DFT results

[GW (G0W0 from r2SCAN)] SnNb2O6 (tin niobate) (space group No. 160): calculated smallest direct band-gap energy Eg,dir = 3.70 eV, QP renormalization factor Z_VBM = 0.77, quasiparticle residue at the bottom of the conduction band = 0.78, calculated energy gap including spin-orbit interaction = 3.68 eV, calculated smallest direct gap including spin–orbit coupling (SOC) = 3.68 eV; vs expt.: SnNb2O6 (C2/c): optical gap = 2.33 eV (roughly, with about 2.45 eV in most powders from a flux, at an unstated temperature, by diffuse reflectance)